According to r²SCAN, GaP (R-3m) has a volume of 20.3 Å³/atom. In the lab, GaP (F-43m) shows a volume of 20.24 Å³/atom (diffraction).
According to EAM (force field), rhombohedral Co-Pd-Ni compound Co2PdNi (R-3m) (-3% (0001) biaxial strain) has a volume of 11.8 Å³/atom.
According to LDA, MgSnO2 (I4mm) has a volume of 16.9 Å³/atom.
According to CHGNet 0.3.0 (machine-learned potential), trigonal HfSi3O8 (P3) has a volume of 18.7 Å³/atom.
At the PBEsol level, orthorhombic Ag-Cu-Sn compound AgCu2Sn (Pmn21) (-1% (001) biaxial strain) shows a volume of 15.2 Å³/atom.
According to PBEsol, orthorhombic GeSc2Te4 (F222) has a volume of 27.8 Å³/atom.
According to PBE, tetragonal Tm-Ni-Al compound TmNi4Al8 (I4/mmm) has a volume of 14.3 Å³/atom.
According to PBE, tetragonal Sc2O2S (I4/mmm) has a volume of 14.2 Å³/atom. Experiment gives Sc2O2S (P63/mmc) a volume of 13.43 Å³/atom (diffraction).
At the PBE level, cubic double perovskite Ba2YNbO6 (+0.5% (111) biaxial strain) shows a volume of 15.5 Å³/atom. As measured, unstrained Ba2YNbO6 (Fm-3m) has a volume of 14.99 Å³/atom (diffraction).
According to MACE-MPA-0 (machine-learned potential), tetragonal Al2TaNbO8 (aluminum tantalum niobium oxide) (I-4) has a volume of 10.0 Å³/atom.
At the rigid-ion Morse (force field) level, tetragonal ZrTiO4 (zirconium titanium oxide) (P-4m2) (under an applied pressure of 2 GPa) shows a volume of 11.1 Å³/atom.
At the PBEsol level, orthorhombic Mn-Co compound MnCo3 (Pmmm) (remark: doubtful) shows a volume of 10.2 Å³/atom.
According to PBE, rhombohedral Fe5CuO8 (iron copper oxide) (R-3m) (remark: not the ground state) has a volume of 10.8 Å³/atom.
According to PBEsol, Ba4As3 (I-43d) (-4.5% uniaxial strain along [001]) has a volume of 33.1 Å³/atom.
At the PET-OMat-S (machine-learned potential) level, tetragonal Mg14CuFeO16 (magnesium copper iron oxide) (P4/mmm) shows a volume of 9.7 Å³/atom.
According to rSCAN, 3C-SiC (F-43m) (+1% (111) biaxial strain) has a volume of 10.5 Å³/atom. Experimentally, unstrained SiC (F-43m) has a volume of 10.35 Å³/atom (diffraction).
According to PET-MAD-S 1.6 (machine-learned potential), monoclinic Hf3Ta2NbC6 (hafnium tantalum niobium carbide) (C2/m) (-1% (001) biaxial strain) has a volume of 11.6 Å³/atom.
At the r²SCAN level, cubic K2TaSbO6 (Fm-3m) shows a volume of 12.5 Å³/atom.
According to GFN1-xTB (tight binding), tetragonal InGaN2 (indium gallium nitride) (I-42d) has a volume of 14.8 Å³/atom.
At the PBE level, cubic Ti-Fe compound TiFe (Pm-3m) shows a volume of 12.9 Å³/atom. In the lab, it shows a volume of 13.18 Å³/atom (diffraction).
At the MACE-MPA-0 (machine-learned potential) level, CoPtNi (Imm2) (+1% biaxial strain in the (001) plane) shows a volume of 12.9 Å³/atom.
At the PBEsol level, cubic Mo (Im-3m) shows a volume of 15.3 Å³/atom. Experimentally, Mo (Im-3m) has a volume of 15.59 Å³/atom (diffraction).
At the PBEsol level, Co2ZrSi2 (I4/mmm) (+1.5% biaxial strain in the (001) plane) shows a volume of 13.4 Å³/atom.
At the SevenNet-0 (machine-learned potential) level, orthorhombic GeBi2STe3 (Imm2) shows a volume of 32.8 Å³/atom.